DFT results

When PtSb2 [Fm-3m] is calculated with DFT (r2SCAN), the cell volume per atom is 23.9 Å^3/atom. When PtSb2 (Pa-3) is measured, the volume is 22.28 Å³/atom (diffraction). When Rb2CdCl2Br2 [I4/mmm] is calculated with DFT-LDA, the lowest ω_opt(Γ) (< 0 if imaginary) is 43.66 cm⁻¹, the mean high-frequency relative permittivity is 3.258, the polarization-averaged long-wavelength refractive index is 1.805 and the birefringence (ne − no) is 0.008. When Au3SnBiSb [Cmcm] is calculated with DFT (r2SCAN), the cell volume per atom is 24.1 Å^3/atom. When MnFe2Al3 [P4/mmm] (12 GPa) is calculated with PBEsol+DMFT, the largest lasting magnetic moment of any d shell in the paramagnetic regime is 2.004 μ_B and the max. d-shell μ_inst is 2.583 μ_B. We ran DFT (r2SCAN) on LiH [R3m] (-1.5% biaxial strain parallel to (0001)) and found that its unit-cell parameter a is 2.746 Å, its c is 14.58 Å, its mass per unit volume is 0.832 g/cm3, its ⟨dNN⟩ is 1.977 Å, its d_min(Li–first shell) is 1.968 Å and its d_max from Li to its first coordination shell is 2.051 Å. When unstrained LiH (cubic, Fm-3m) is measured, the density is 0.78 g/cm³ (298 K). We ran PET-MAD-S 1.6 (machine-learned potential) on BaMgAg2Ga [Imm2] (remark: doubtful: it relaxed to a cell whose proportions differ from the given one's by over 8%) and found that its bulk modulus is 47 GPa. We ran hybrid DFT (HSE06) on La3YIn2Se3S3 [Cm] and found that its cell volume per atom is 27.5 Å^3/atom. When NiCN2 [P-6m2] is calculated with PET-OMat-S (machine-learned potential), the cell volume per atom is 9.8 Å^3/atom. In the lab, NiCN2 (P63/mmc) shows a volume of 9.98 Å³/atom (293 K, diffraction). When HfSe [P-6m2] is calculated with BEEF-vdW (remark: without LO-TO splitting), the maximum zone-center phonon frequency (no LO-TO splitting) is 208 cm⁻¹. We ran DFT (PBEsol) on HfScCu [P4/nmm] (on the lattice of HfTiCu) (remark: doubtful: two programs disagree under PBEsol) and found that its magnetization M is 0.20 μB/atom. When V3Se [Pm-3n] is calculated with WC, the DOS within ~0.2 eV of EF is 0.640 states/eV per atom. We ran DFT (r2SCAN) on Cs2BiOF5 [I4mm] and found that its lowest ω_opt(Γ) (< 0 if imaginary) is 40.55 cm⁻¹, its mean high-frequency relative permittivity is 2.221, its polarization-averaged long-wavelength refractive index is 1.490 and its birefringence (ne − no) is 0.034. We ran DFT (PBEsol) on HfFe4Au [F-43m] and found that its C44 is 118.9 GPa, its largest local magnetic moment (spin contribution) is 1.960 μ_B, its VRH Poisson's ratio is 0.278, its polycrystalline P-wave velocity is 5.079 km s⁻¹, its transverse elastic wave velocity in the polycrystal is 2.818 km s⁻¹ and its θD^el is 396.3 K. We ran DFT (PBEsol) on Fr3TeS [P-6] and found that its bulk modulus is 14 GPa. We ran optB86b-vdW on In2Se [P-3m1] (-1% biaxial strain parallel to (11-20)) and found that its cell volume per atom is 27.3 Å^3/atom. When Tl2Na2TiTe4 [C222] is calculated with DFT-LDA (remark: doubtful), the average electron effective mass is 1.51 mₑ. We ran DFT (r2SCAN) on LaPdGa [P-6m2] and found that its DOS within ~0.2 eV of EF is 0.713 states/eV per atom, its mean Fermi velocity ⟨vF⟩ is 4.898 10⁵ m/s, its ħω_p (directional average) is 4.764 eV, its ab-plane unscreened plasma frequency is 4.931 eV, its unscreened plasma frequency along c is 4.411 eV and its direction-averaged ρλ is 12.23 10⁻¹⁶ Ω m². We ran DFT (r2SCAN) on AgZnAlTe3 [Cm] (remark: doubtful) and found that its hole eff. mass (directional harmonic avg.) is 0.647 mₑ. We ran DFT (PBEsol) on GaAl2B2N5 [Imm2] and found that its isotropic shear modulus μ (Hill approximation) is 160.5 GPa, its Hill Young's modulus EH is 396.1 GPa, its VRH Poisson's ratio is 0.234, its empirically estimated Vickers hardness is 24.24 GPa and its polycrystalline P-wave velocity is 10.55 km s⁻¹. We ran PET-OMat-S (machine-learned potential) on Zn3HfTi2N6 [C2/m] and found that its lowest ω_opt(Γ) (< 0 if imaginary) is -162.6 cm⁻¹. When LuInN2 [I41/amd] is calculated with MVS, the hole eff. mass (directional harmonic avg.) is 0.475 mₑ. We ran SevenNet-0 (machine-learned potential) on VWPt2 [Cmmm] and found that its bulk modulus is 311 GPa. We ran DFT (PBEsol) on AuMgCu2 [P4/mmm] (remark: without LO-TO splitting) and found that its maximum zone-center phonon frequency (no LO-TO splitting) is 292 cm⁻¹. We ran DFT (r2SCAN) on KNaCu2Se2 [P-3m1] (-2% biaxial strain parallel to (0001)) and found that its cell volume per atom is 21.3 Å^3/atom. We ran BLYP on HfNi2Si2 [I4/mmm] and found that its DOS within ~0.2 eV of EF is 0.528 states/eV per atom. When InPO4 [I-4] is calculated with hybrid DFT (HSE06), the calculated Eg (direct) is 5.674 eV. When MgPb2Se3 [P-3m1] (biaxially strained by +2.4% in the (0001) plane, cell otherwise fixed) is calculated with B3LYP, the calculated Eg (direct) is 1.542 eV. When Ta4GeSi [I422] (at the lattice parameters of Hf4GeSi) is calculated with DFT (PBEsol), the bulk resistivity at room temperature is 79.7 uOhm cm. When ReFe2Ni [P4/mmm] (at 2.5 GPa) is calculated with PET-OMat-S (machine-learned potential) (remark: doubtful: it relaxed to a cell whose proportions differ from the given one's by over 8%), the lowest ω_opt(Γ) (< 0 if imaginary) is 125.3 cm⁻¹. We ran PET-OMat-S (machine-learned potential) on WPtRh [P4/nmm] (at the lattice parameters of WPtCu) (remark: without LO-TO splitting) and found that its maximum zone-center phonon frequency (no LO-TO splitting) is 259 cm⁻¹. We ran DFT (r2SCAN) on Be2SSe [I-42d] (12 GPa) and found that its cell volume per atom is 14.1 Å^3/atom. When Sn3GeO8 [R-3] is calculated with PET-OMat-S (machine-learned potential), the cell volume per atom is 10.9 Å^3/atom.